Calculated properties

ZnSiCS in P3m1, keeping the CdSiCS lattice by GW (G₀W₀@PBE) → computed direct band gap 1.494 eV
Ni5Pd in P-3m1 by RPBE → magnetization M 0.58 Bohr magnetons per atom
Nb2VCN2 in I4mm by LDA → magnetization M 0.00 Bohr magnetons per atom
In4AlAsSb4 in P4mm by LDA → mean atomic volume 26.3 Å3/atom
HfZr3O8 in Pmm2 by SevenNet-0 (machine-learned potential) → mean atomic volume 11.6 Å3/atom
WC-type niobium nitride by r²SCAN → mean atomic volume 10.9 Å3/atom; vs experiment: volume = 10.44 Å³/atom (diffraction)
YLuSi2O7 in C2/c by PBEsol → reciprocal of the direction-averaged inverse hole effective mass 2.586 m₀, ΔE relative to the C2 configuration 1.654 meV per atom
Rb2PdBr4 (rubidium tetrabromopalladate) in P4/mmm, keeping the K2PdBr4 lattice by r²SCAN → computed bandgap 1.42 eV